Crystal & Space group & Case & Method & Remark & Result & measured \\
\hline
SbSBr & Pnma, no. 62 & (010)-plane biaxial strain: +2%, cell clamped out of plane & PBE+D3(BJ) & doubtful: the k-points may have missed a band edge, or a crossing of bands & electron effective mass m* 0.40 m_0 & - \\
ordered In₀.₅Ga₀.₅As & P3m1, no. 156 & - & GGA-PBE & doubtful & modulus of rigidity (Hill average) 28.43 GPa; Hill-averaged Young's modulus 72.61 GPa; second-order elastic constant C11 92.34 GPa; second-order elastic constant C12 40.65 GPa; second-order elastic constant C13 26.31 GPa; second-order elastic constant C33 117.5 GPa & - \\
MgF₂ & R-3m, no. 166 & - & DFT-LDA & - & calculated band gap 6.38 eV & MgF2 (P42/mnm): optical gap 11.8 eV (single crystal, approximate one-photon absorption edge) \\
MgBr₂ & P-3m1, no. 164 & at the lattice parameters of MgCl₂ & HSE06@PBE & - & calculated lowest direct band-gap energy E_dir 5.971 eV & - \\
CuRh2O4 & Fd-3m & at 6 GPa & GGA-PBEsol & - & largest local spin magnetic moment μ_spin 0.219 Bohr magnetons & CuRh2O4 (I41/amd): ordered moment 0.56 μB (for Cu, reduced by quantum fluctuations, at 4 K, by neutron diffraction, on a powder) \\
BaCaZr2O6 & Imm2 & -0.75% uniaxial strain along [100] & GGA-PBEsol & - & calculated lowest direct band-gap energy E_dir 3.621 eV & - \\
AuSn8Sb & C222 & - & GGA-PBEsol & - & cell volume per atom 27.3 Å3/atom & - \\
HfZr3O8 & Immm & - & DFT-LDA & - & hole eff. mass (directional harmonic avg.) 1.992 m_0 & - \\
GaScGeO & R-3m, no. 166 & - & GGA-PBEsol & - & E_form -1.30 eV per atom & - \\
FeCrSr₂O₅ & Fmm2, no. 42 & - & r²SCAN & - & largest local spin magnetic moment μ_spin 3.970 Bohr magnetons & - \\
Ba2HgB2O6 & R-3m & - & GGA-PBEsol & - & a-axis length 5.447 Å; unit-cell edge length c 17.86 Å; D_calc 6.433 g/cm3; mean nearest-neighbor separation 1.731 Å & - \\
cubic GaAs & - & strained +4.5% in shear between [110] and [001] & bond-order (force field) & - & E(ε) − E(0) 6.870 meV per atom; shear stress τ 2.152 GPa & - \\